Calculated properties

When SrAg₄P₂ [R-3m, rhombohedral] is calculated with DFT-PBEsol, the mean atomic volume is 19 Å^3/atom. When ordered TaSe₁.₂₅S₀.₇₅ [Cm, monoclinic] is calculated with rev-vdW-DF2, the mean atomic volume is 21 Å^3/atom. When tantalum pentoxide [Pmm2, orthorhombic] (uniaxially strained by +1% along [001], zero transverse strain) is calculated with vdW-DF-C09, the directional harmonic mean hole mass ⟨1/m_h*⟩⁻¹ is 1.772 m_e. We ran CHGNet 0.3.0 (machine-learned potential) on Al₂CoIr [P4/mmm, tetragonal] (+3.6% [001] uniaxial strain) and found that its E(ε) − E(0) is 3.047 meV per atom and its axial stress under uniaxial loading (tensile positive) is 2.517 GPa. We ran DFT-PBEsol on ordered Ti₀.₅Zr₀.₅O₂ [R-3m, rhombohedral] (P = 9 GPa) and found that its directional harmonic mean hole mass ⟨1/m_h*⟩⁻¹ is 0.638 m_e. We ran DFT (LDA) on Pb₄SeSTe₂ [P4/mmm, tetragonal] and found that its heat of formation is -0.5 eV atom⁻¹. When TiGeSi₂N₄O₂ [P1, triclinic] (+1.2% [010] uniaxial strain) is calculated with MACE-MPA-0 (machine-learned potential), the mean atomic volume is 14 Å^3/atom. We ran MACE-MPA-0 (machine-learned potential) on Hf₅Si₄N [R-3m, rhombohedral] and found that its bulk modulus B_0 is 142 GPa. We ran MACE-MPA-0 (machine-learned potential) on wurtzite AlSb [P63mc] (+1.2% biaxial strain in the (11-20) plane) and found that its mean atomic volume is 30 Å^3/atom. In the lab, unstrained AlSb (F-43m) shows a volume of 28.86 Å³/atom (diffraction). When NiCoAl₂ [P4/mmm, tetragonal] is calculated with MACE-MPA-0 (machine-learned potential), the mean atomic volume is 12 Å^3/atom. When NiTiGeSi [Pm, monoclinic] (uniaxially strained by +3% along [100], zero transverse strain) is calculated with DFT (LDA), the near-Fermi-level density of states (DOS, window half-width ≈ 0.2 eV) is 0.604 states/eV per atom. We ran PBE+D3(BJ) on O1-nickel dioxide (+1.5% biaxial (0001) strain at constant perpendicular cell length) and found that its lowest zone-center optical phonon frequency (negative if imaginary) is 469.2 cm⁻¹.